First-principles data

According to PBEsol, In6GaAlAs8 [R3m] has an incompressibility of 58 GPa.
According to r²SCAN, ordered Mg0.4Zn0.4Cd0.2S [Cm, #8] has a mean atomic volume of 21.9 A^3/atom.
At the r²SCAN level, chalcopyrite CuGaSe2 [I-42d, #122] (at 2 GPa) shows an elastic stiffness constant C33 of 106.9 GPa, an elastic stiffness constant C44 of 44.77 GPa, a polycrystalline Poisson's ratio ν (Hill average) of 0.320, a longitudinal wave speed cL in a polycrystal of 4.649 km/s, a polycrystalline shear wave velocity of 2.393 km/s and a Debye characteristic temperature from elastic data of 287.9 K. As measured, CuGaSe2 (chalcopyrite, I-42d) at ambient pressure has a Debye temperature of 275 K.
According to PET-MAD-S 1.6 (machine-learned potential), Mo2P3 [P-6m2, #187] has an E_form of -0.60 eV/atom.
According to r²SCAN, Hf2TiIr9 [P-3m1, #164] has a D(E) averaged from about 0.4 eV below to about 0.4 eV above EF of 0.678 states/eV per atom, a modulus of rigidity (Hill average) of 169.7 GPa, a Hill Young's modulus EH of 430.4 GPa, a Γ-point frequency of the computational cell's topmost phonon branch of 238.7 1/cm, a mixing enthalpy with respect to Pm-3m TiIr3 and Pm-3m HfIr3 of 8.534 meV per atom and a polycrystalline Poisson's ratio ν (Hill average) of 0.268.
At the LDA level, MgYCu2 [P4/mmm, #123] shows an E_form of -0.13 eV/atom.
At the r²SCAN level, marcasite FeS2 [Pnnm, #58] (at 4 GPa) shows a Debye characteristic temperature from elastic data of 741.8 K. In experiments on FeS2 (Pa-3) at ambient pressure, the Debye temperature is 645 K (from Debye-type fit to thermal expansion).
At the r²SCAN level, Mg3Ni2Pd4Sb3 [Imm2] shows an E_form of -0.44 eV/atom.
According to HISS, ZrPt3Si2 [P6/mmm, #191] (on the lattice of ZrCo3Si2) has a calculated bandgap of 0.00 eV.
According to r²SCAN, RhAsSe [P213] (+1.5% biaxial strain in the (111) plane, other dimensions held) (remark: without LO-TO splitting) has an ω_max(Γ) of 263 1/cm.
According to r²SCAN, Ba2HgO2Br2 [C2/m, #12] (+2.4% uniaxial strain along [001]) has a calculated smallest valence-to-conduction band gap at the same k-point of 4.282 eV.
According to MS-PBEl, Rh2Ga2Sn [P-3m1, #164] has a mean atomic volume of 17.0 A^3/atom.
At the PET-OMAD-S (machine-learned potential) level, LaRhGa3 [I4mm] (on the lattice of LaRhSi3) shows a lowest optical phonon frequency at Γ (imaginary shown as negative) of 65.25 1/cm.
At the TASK level, MgZnS2 [P3m1] (+2% uniaxial strain along [1-100]) shows a calculated bandgap of 4.05 eV.
According to LDA, Ba3SrNb2O9 [P-3m1] (+2% uniaxial strain along [11-20]) has a calculated smallest valence-to-conduction band gap at the same k-point of 2.913 eV.
According to r²SCAN+D3(BJ), Cs2K2OAt2 [I4/mmm] (remark: without LO-TO splitting) has an ω_max(Γ) of 266 1/cm.
At the EAM (force field) level, Mo2PtAg [Pmm2] shows a lowest optical phonon frequency at Γ (imaginary shown as negative) of 52.72 1/cm.
According to SG4, wurtzite BeO [P6_3mc, #186] (remark: without LO-TO splitting) has an ω_max(Γ) of 870 1/cm. Measurements on BeO (P63mc) find a highest zone-centre phonon of 1097 cm⁻¹ (bromellite, Raman).
According to r²SCAN, ZnSiPSb [Cc, #9] (-1.5% biaxial strain in the (001) plane) has a calculated bandgap of 1.15 eV.
At the r²SCAN+rVV10 level, Rb2AuBr3Cl [Amm2, #38] shows a D(E) averaged from about 0.4 eV below to about 0.4 eV above EF of 0.318 states/eV per atom.
At the vdW-DF3-opt1 level, Ti3InN [Pm-3m] shows a lowest optical phonon frequency at Γ (imaginary shown as negative) of 168.6 1/cm.
According to r²SCAN, ScZrN2 [R-3m] has a mean atomic volume of 11.7 A^3/atom.
At the mBEEF level, KBC [P-6m2, #187] shows an E_form of 0.21 eV/atom.
At the PBEsol level, CuNiO2 [Pmmm, #47] shows a mean atomic volume of 8.9 A^3/atom.
According to r²SCAN+rVV10, Ca2FeO2F2 [I4/mmm] has a mean atomic volume of 12.6 A^3/atom.
At the r²SCAN level, Cd2Sn2As3Sb [C2] shows a mean atomic volume of 29.9 A^3/atom.
At the MACE-MPA-0 (machine-learned potential) level, Ce3FeN [Pm-3m, #221] (remark: not the ground state) shows an E_form of -0.38 eV/atom.
At the r²SCAN level, FeB-type HfSi [Pnma, #62] (at 5 GPa) shows a cell length a of 6.792 Å, a b-axis length of 3.735 Å, a cell parameter along the c axis of 5.180 Å, a D_calc of 10.44 g/cm3, an average distance from each atom to its closest neighbor of 2.552 Å and a distance from silicon to the closest atom in its first coordination shell of 2.428 Å. In experiments on HfSi (Pnma), a = 6.889, b = 3.772, c = 5.223 Å (diffraction, on the paper's own axes). In experiments on HfSi (Pnma) at ambient pressure, the density is 10.28 g/cm³ (X-ray).
According to TM, Mg2Ru2P [P4/mbm] has an E_form of -0.36 eV/atom.
At the HSE06 level, Ag2HgGeS4 [I-42m, #121] (-3% biaxial strain in the (001) plane) shows a lowest optical phonon frequency at Γ (imaginary shown as negative) of 28.96 1/cm.
According to HSE06, KClF6 [R-3, #148] (+2.25% uniaxial strain along [11-20]) has a calculated bandgap of 4.41 eV.
At the PBEsol level, Rh3Pt3Au2Zn4 [I4/mmm, #139] shows a lowest optical phonon frequency at Γ (imaginary shown as negative) of 73.14 1/cm.